Calculated properties

NbHf2C2N (I4mm, #107) | DFT-r2SCAN | atomic volume 11.8 Å3/atom
AgF (silver fluoride) (P63/mmc, #194) | LAK | atomic volume 15.1 Å3/atom; vs experiment: AgF (Fm-3m): volume = 14.89 Å³/atom (diffraction)